Simulation summary

hexagonal Sn$_{2}$CGe [P6$_{3}$mc, no. 186], +2% biaxial strain in (0001), no Poisson relaxation
functional: optB86b-vdW
density of electronic states g(E) within roughly 0.2 eV on either side of the Fermi level: 0.190 states/eV per atom

tetragonal TaRu, under uniaxial strain of +3.6% in the [100] direction
functional: PBE
density of electronic states g(E) within roughly 0.2 eV on either side of the Fermi level: 1.085 states/eV per atom
mean Fermi velocity ⟨v$_{F}$⟩: 4.345 10⁵ m/s
strain energy per atom: 12.60 meV/atom
uniaxial stress σ (positive in tension): 6.397 GPa

TaNbIr2 [P4/mmm], +1.6% biaxial strain in the (001) plane, other dimensions held
functional: PBE
density of electronic states g(E) within roughly 0.2 eV on either side of the Fermi level: 0.808 states/eV per atom

L12-ordered CuAu$_{3}$, constrained to the LiAu$_{3}$ lattice
functional: r²SCAN
remark: doubtful
density of electronic states g(E) within roughly 0.2 eV on either side of the Fermi level: 0.248 states/eV per atom
mean Fermi velocity ⟨v$_{F}$⟩: 9.587 10⁵ m/s

tetragonal TaMoC$_{2}$ [P4/mmm, no. 123]
functional: LDA
density of electronic states g(E) within roughly 0.2 eV on either side of the Fermi level: 0.470 states/eV per atom
mean Fermi velocity ⟨v$_{F}$⟩: 6.755 10⁵ m/s

trigonal MnRuCo$_{2}$Pb$_{2}$ [P$\bar{3}$m1, no. 164], under uniaxial strain of +0.75% in the [1$\bar{1}$00] direction
functional: PBEsol
density of electronic states g(E) within roughly 0.2 eV on either side of the Fermi level: 0.570 states/eV per atom
spin polarisation near the Fermi level: 21.93 %
maximum site-projected spin moment: 3.503 μ_B

tetragonal HfTaC$_{2}$ [P4/mmm, no. 123]
functional: PBE
density of electronic states g(E) within roughly 0.2 eV on either side of the Fermi level: 0.265 states/eV per atom
mean Fermi velocity ⟨v$_{F}$⟩: 8.081 10⁵ m/s

NiAs-type molybdenum mononitride [P6$_{3}$/mmc, no. 194], +2.25% biaxial strain in (11$\bar{2}$0), no Poisson relaxation
functional: PW91
density of electronic states g(E) within roughly 0.2 eV on either side of the Fermi level: 0.527 states/eV per atom
mean Fermi velocity ⟨v$_{F}$⟩: 6.362 10⁵ m/s

orthorhombic NbMoN$_{2}$ [Pmm2, no. 25], -2.4% (001) biaxial strain
functional: PBEsol
density of electronic states g(E) within roughly 0.2 eV on either side of the Fermi level: 0.364 states/eV per atom
strain energy per atom: 31.59 meV/atom
direction-averaged in-plane stress σ$_{ip}$ (positive for tension): -20.80 GPa

AgCu3Ni2Sn2 [Amm2], +3% biaxial strain in the (010) plane, other dimensions held
functional: optB86b-vdW
density of electronic states g(E) within roughly 0.2 eV on either side of the Fermi level: 0.491 states/eV per atom

orthorhombic CoCuInSb [Pmn2$_{1}$, no. 31], +2.4% (001) biaxial strain
functional: r²SCAN
density of electronic states g(E) within roughly 0.2 eV on either side of the Fermi level: 0.600 states/eV per atom

rhombohedral Li$_{2}$NbOsS$_{6}$ [R$\bar{3}$, no. 148]
functional: WC
density of electronic states g(E) within roughly 0.2 eV on either side of the Fermi level: 0.706 states/eV per atom

TeP2 [P63/mmc]
functional: PBE
density of electronic states g(E) within roughly 0.2 eV on either side of the Fermi level: 0.555 states/eV per atom

trigonal Mo$_{2}$Ru$_{3}$ [P$\bar{3}$m1, no. 164], at a pressure of 2.5 GPa
functional: PBE
density of electronic states g(E) within roughly 0.2 eV on either side of the Fermi level: 0.979 states/eV per atom

orthorhombic Hf$_{3}$Ru$_{2}$N$_{5}$ [Immm, no. 71]
functional: PW91
density of electronic states g(E) within roughly 0.2 eV on either side of the Fermi level: 0.240 states/eV per atom

cubic TiMoCo$_{4}$ [F$\bar{4}$3m, no. 216]
functional: PBE
density of electronic states g(E) within roughly 0.2 eV on either side of the Fermi level: 1.775 states/eV per atom
spin polarisation near the Fermi level: -5.42 %
maximum site-projected spin moment: 0.298 μ_B

orthorhombic ordered CrZr$_{0.5}$Ti$_{0.5}$N$_{2}$ [Pmm2, no. 25]
functional: PBE
density of electronic states g(E) within roughly 0.2 eV on either side of the Fermi level: 0.266 states/eV per atom
spin polarisation near the Fermi level: -47.44 %
maximum site-projected spin moment: 2.632 μ_B

tetragonal Sr$_{2}$TiRuO$_{6}$ [P4/mmm, no. 123], at a pressure of 4.5 GPa
functional: r²SCAN
density of electronic states g(E) within roughly 0.2 eV on either side of the Fermi level: 0.132 states/eV per atom
spin polarisation near the Fermi level: -83.82 %
maximum site-projected spin moment: 1.414 μ_B

tetragonal Ni$_{3}$Cu$_{2}$Al$_{5}$ [P4/mmm, no. 123]
functional: PBE
remark: doubtful: the k-mesh, or the interpolation on it, may be too coarse
density of electronic states g(E) within roughly 0.2 eV on either side of the Fermi level: 0.274 states/eV per atom

tetragonal TlBiGe$_{2}$N$_{4}$ [I$\bar{4}$, no. 82]
functional: PBEsol
remark: doubtful
density of electronic states g(E) within roughly 0.2 eV on either side of the Fermi level: 0.226 states/eV per atom

SbVSe4 [P-6m2]
functional: PBE+D3(BJ)
density of electronic states g(E) within roughly 0.2 eV on either side of the Fermi level: 0.422 states/eV per atom
spin polarisation near the Fermi level: -22.37 %
maximum site-projected spin moment: 0.972 μ_B

tetragonal Fe$_{6}$PtNi [P4/mmm, no. 123], +2% (001) biaxial strain
functional: WC
density of electronic states g(E) within roughly 0.2 eV on either side of the Fermi level: 1.020 states/eV per atom
spin polarisation near the Fermi level: -58.71 %
maximum site-projected spin moment: 2.709 μ_B

tetragonal In$_{3}$PSb$_{2}$ [I4/mmm, no. 139], at a pressure of 1 GPa
functional: PBE
density of electronic states g(E) within roughly 0.2 eV on either side of the Fermi level: 0.595 states/eV per atom

orthorhombic ordered Ta$_{0.5}$Nb$_{0.5}$HfGe$_{2}$ [Pmmm, no. 47], constrained to the TaHf$_{2}$NbSi$_{4}$ lattice
functional: PW91
density of electronic states g(E) within roughly 0.2 eV on either side of the Fermi level: 0.411 states/eV per atom

rhombohedral Ti$_{2}$HfTa$_{2}$Si$_{5}$ [R3m, no. 160]
functional: PBE
density of electronic states g(E) within roughly 0.2 eV on either side of the Fermi level: 0.563 states/eV per atom

tetragonal HfCd [P4/nmm, no. 129], constrained to the TiCd lattice
functional: PBE
density of electronic states g(E) within roughly 0.2 eV on either side of the Fermi level: 0.474 states/eV per atom
mean Fermi velocity ⟨v$_{F}$⟩: 5.315 10⁵ m/s
direction-averaged Drude plasma frequency: 5.147 eV
ω$_{p}$ (basal plane): 5.467 eV
bare c-axis plasma frequency ω$_{p}$,c: 4.439 eV
mean ρ$_{0}$ × λ over crystal directions: 13.26 10⁻¹⁶ Ω m²

tetragonal ThSbSe [P4/nmm, no. 129]
functional: r2SCAN+SOC
density of electronic states g(E) within roughly 0.2 eV on either side of the Fermi level: 0.429 states/eV per atom

SrCaAl2O6 [P4/mmm], -0.75% uniaxial strain along [001]
functional: PBE
density of electronic states g(E) within roughly 0.2 eV on either side of the Fermi level: 0.641 states/eV per atom
strain energy per atom: 0.476 meV/atom
uniaxial stress σ (positive in tension): -1.750 GPa

rhombohedral InGaNAs [R3m, no. 160], +2% (11$\bar{2}$0) biaxial strain
functional: LDA
density of electronic states g(E) within roughly 0.2 eV on either side of the Fermi level: 0.333 states/eV per atom
direction-averaged in-plane stress σ$_{ip}$ (positive for tension): 2.104 GPa

CsCl-type AgZn, -1.5% (001) biaxial strain
functional: PBEsol
density of electronic states g(E) within roughly 0.2 eV on either side of the Fermi level: 0.242 states/eV per atom
mean Fermi velocity ⟨v$_{F}$⟩: 14.73 10⁵ m/s
direction-averaged in-plane stress σ$_{ip}$ (positive for tension): -0.218 GPa

tetragonal SRO [I4/mcm, no. 140]
functional: r²SCAN
density of electronic states g(E) within roughly 0.2 eV on either side of the Fermi level: 0.271 states/eV per atom
spin polarisation near the Fermi level: -89.24 %
maximum site-projected spin moment: 1.137 μ_B
lab value: SrRuO3 (Pnma): ordered moment = 1.4 μB (for Ru, neutron powder diffraction)

KCuMoN2 [P-4m2], -1.5% uniaxial strain along [100]
functional: BLYP
density of electronic states g(E) within roughly 0.2 eV on either side of the Fermi level: 0.562 states/eV per atom